Simulation summary

Compound; Symmetry; System; Functional; Remark; Result; experiment
CaH₂ (calcium hydride); P4₂/mnm, No. 136; -; OFR2; -; enthalpy of formation -0.5 eV/atom; CaH2 (Pnma): formation enthalpy = -181 kJ/mol, or -0.627 eV/atom
Sc-Pt-Hg compound ScPt₂Hg; P4/mmm, No. 123; -; WC+SOC; -; "DOS within ~0.2 eV of EF 0.526 states/eV per atom; avg. Fermi velocity vF 4.562 10⁵ m/s"; -
La-Ga-Al compound La₁₂Ga₃Al; P4/mmm, No. 123; -; r²SCAN; -; "mass density 6.529 g/cm^3; mean distance to the closest neighbouring atom 3.490 Å; lattice parameter a 4.938 Å; lattice parameter c 19.85 Å; mean bond length between the Ga site and its 12 nearest neighbours 3.493 Å"; -
Fe3N; P-6m2; -; MACE-MPA-0 (machine-learned potential); -; lowest optical phonon frequency at Γ (imaginary shown as negative) 74.35 cm^-1; -
Pb₃SnSe₃Te; Amm2, No. 38; (001)-plane biaxial strain: -3%, cell clamped out of plane; CAM-B3LYP; doubtful: the run may have ended in a false, metastable or unconverged electronic or spin state; calculated VBM–CBM gap 1.0 eV; -
barium platinum bismuth oxide (BaPtBiO₆); P3̄1m, No. 162; -; PBEsol; -; V/N 16 A^3/atom; -
delta-molybdenum mononitride; P6₃mc, No. 186; -; LDA; -; calculated VBM–CBM gap 0.0 eV; band gap = 0 eV (a metal, no gap)
Li-Ag compound LiAg₃; Pm3̄m, No. 221; fixed PtAg₃ cell; PBEsol; -; "mean distance to the closest neighbouring atom 2.834 Å; mean bond length between the Li site and its 12 nearest neighbours 2.834 Å"; -
InBi₃STe₅; Cm, No. 8; -; BEEF-vdW; -; hole effective mass (harmonic mean over directions) 1.048 mₑ; -
Ba4Hf3S10; I4/mmm; -; PBEsol; -; enthalpy of formation -1.9 eV/atom; -
PbSi5Se8; C2/m; -; rVV10; -; enthalpy of formation -0.1 eV/atom; -
W3Sn; Pm-3n; -; r²SCAN; -; "mass density 16.61 g/cm^3; mean distance to the closest neighbouring atom 2.634 Å; lattice parameter a 5.118 Å; mean bond length between the Sn site and its 12 nearest neighbours 2.861 Å"; -
Mg-Co-Ir-Sn compound MgCoIrSn; F4̄3m, No. 216; +1.5% biaxial strain parallel to (110); PBEsol+SOC; -; "DOS within ~0.2 eV of EF 0.474 states/eV per atom; largest atomic spin magnetic moment 0.392 μB; maximum on-site orbital magnetic moment (absolute value) 0.006 μB"; -
Ir-Pt-Al compound IrPt₂Al₄; C2/m, No. 12; -; r²SCAN; -; "mass density 10.55 g/cm^3; mean distance to the closest neighbouring atom 2.494 Å; lattice parameter a 13.34 Å; b-axis length 2.936 Å; lattice parameter c 6.273 Å; conventional unit cell angle β 117.8 degrees"; -
LaHO₂; P2₁/m, No. 11; -; HSE06+BSE; -; n(589 nm) with excitonic effects 2.005; refractive index = 1.798 (at 589 nm, mean index, hydrothermally grown)
W4Se5Te3; P3m1; +1% biaxial strain in the (0001) plane; r2SCAN+D3(BJ); -; V/N 23 A^3/atom; -
iridium copper sulfide (IrCuS₄); Cmmm, No. 65; -; N12; -; V/N 18 A^3/atom; -
P; R-3m; at 6 GPa; SCAN+rVV10; -; hole effective mass (harmonic mean over directions) 0.573 mₑ; P (black phosphorus, Cmce) at ambient pressure: hole mass = 0.222 m_e (single crystal, cyclotron mass, field perpendicular to ac plane, 1.3-3.2 meV, cyclotron resonance)
C49 zirconium disilicide; -; -; TPSS; doubtful: the k-mesh, or the interpolation on it, may be too coarse; DOS within ~0.2 eV of EF 0.239 states/eV per atom; -
TiMnIrGe; F-43m; -; HISS; -; "calculated minimum direct energy gap 2.713 eV; hole effective mass (harmonic mean over directions) 0.333 mₑ; Hill-averaged shear modulus GH 152.0 GPa; E_VRH 379.9 GPa; c11 431.7 GPa; c12 163.1 GPa"; -
GaSeS; P1, No. 1; -; LDA; -; calculated minimum direct energy gap 0.687 eV; -
IrNi5; C2/m; -; PET-OMat-S (machine-learned potential); -; bulk modulus 215 GPa; -
AgGaS₂ (silver thiogallate); R3̄m, No. 166; under +1.5% shear between [112̄0] and [11̄00]; HISS; -; calculated minimum direct energy gap 2.780 eV; unstrained AgGaS2 (I-42d): band gap = 2.7 eV
scandium manganese germanide (ScMn₂Ge₄); I4/mmm, No. 139; -; r2SCAN+rVV10; -; "DOS within ~0.2 eV of EF 0.459 states/eV per atom; spin polarisation of the electronic states near the Fermi level -19.34 %; largest atomic spin magnetic moment 3.549 μB"; -
S; Pnnm; -3% biaxial strain in the (001) plane; r2SCANh; -; calculated VBM–CBM gap 2.9 eV; unstrained S (orthorhombic, Fddd): band gap = 2.6 eV
cesium sodium terbium chloride (Cs₂NaTbCl₆); Fm3̄m, No. 225; -; HSE06; -; magnetization M 0.6 Bohr magnetons per atom; -
B₂PAs; I4̄2d, No. 122; -; r²SCAN; -; V/N 13 A^3/atom; -
CuAsN₂; C2, No. 5; -; PET-MAD-S 1.6 (machine-learned potential); -; "max. Γ phonon freq. (computed cell) 776.2 cm^-1; energy per atom referenced to the I4̄2d atomic arrangement 137.6 meV per atom"; -
molybdenum tungsten titanium carbide (Mo₃WTi₂C₆); P3̄m1, No. 164; -; PET-OMAD-S (machine-learned potential); -; "Hill-averaged shear modulus GH 143.6 GPa; E_VRH 370.7 GPa; c11 478.0 GPa; c12 170.7 GPa; c13 227.3 GPa; c33 450.6 GPa"; -
CaMg5GaSn; C2/c; -; r²SCAN; -; bulk modulus 42 GPa; -
Ti-Ta-Sn compound Ti₂TaSn; P4₂/mmc, No. 131; +1% biaxial strain parallel to (001); SevenNet-l3i5 (machine-learned potential); -; V/N 19 A^3/atom; -
rubidium sodium cobalt hydride (Rb₂NaCoH₆); P3̄m1, No. 164; -; HSE06; -; "calculated minimum direct energy gap 4.181 eV; median optical excitation energy 8.263 eV"; -